Simulation summary

Crystal & Symmetry & System & experiment & Functional & Atomic volume [Å³/atom] \\
\hline
rock-salt TiN & Fm-3m & no spin & TiN (Fm-3m): volume 9.51 Å³/atom (diffraction) & DFT (r2SCAN) & 9.5 \\
trigonal Rb5AgRh4I18 & P3m1, no. 156 & - & - & vdW-DF-cx & 37.9 \\
rhombohedral Ag4TiGe3Te8 & R-3m, no. 166 & - & - & DFT (r2SCAN) & 25.4 \\
monoclinic GdSc22TiTe12S24 & Pm, no. 6 & - & - & r2SCAN+rVV10 & 24.9 \\
NdYC & R-3m & - & - & rev-vdW-DF2 & 23.9 \\
Ti4AgGa7Al4 & Immm & - & - & DFT (r2SCAN) & 15.3 \\
Cs3Rh2Se4 & C2/c & - & - & DFT (r2SCAN) & 33.4 \\
monoclinic In2Zr5Te8 & C2/m, no. 12 & - & - & r2SCAN+rVV10 & 28.8 \\
LiZnGa3As4 & P-43m & - & - & r2SCAN+rVV10 & 20.7 \\
triclinic Cs12TiSn3Te12 & P1, no. 1 & - & - & HSEsol & 45.4 \\
monoclinic PbBi2O4 & C2/m, no. 12 & - & - & r2SCAN+rVV10 & 18.0 \\
BaB4 & I4/mmm & - & - & r2SCAN+rVV10 & 13.7 \\